Formula	Symmetry	experiment	Functional	V/N [A^3/atom]
PaOs4B4	P42/n, No. 86	-	PBEsol	12.4
Co5O6	C2/m	-	r2SCAN+U+rVV10	9.8
RbO4	I-42m	-	r2SCAN	20.3
NaNb(AsO4)2	C2/m	-	r2SCAN+rVV10	13.3
K2NaMnF6	I4/mmm, No. 139	-	r2SCAN+U	14.2
Mo5Ge3	I4/mcm, No. 140	-	r2SCAN	15.0
ErCuS2	Pnma, No. 62	volume 20.58 Å³/atom (diffraction)	r2SCAN	20.2
LaPt2O4	I41/a	-	r2SCAN	13.2
Cs2O	Fm-3m	Cs2O (R-3m): volume 33.10 Å³/atom (diffraction)	r2SCAN+rVV10	29.9
Rb2Li2PbO4	C2/m, No. 12	-	r2SCAN	14.5
Cs5ScO2I4	P-1, No. 2	-	r2SCAN	45.5
Cs5AuSn4	I-4, No. 82	-	PBE	51.1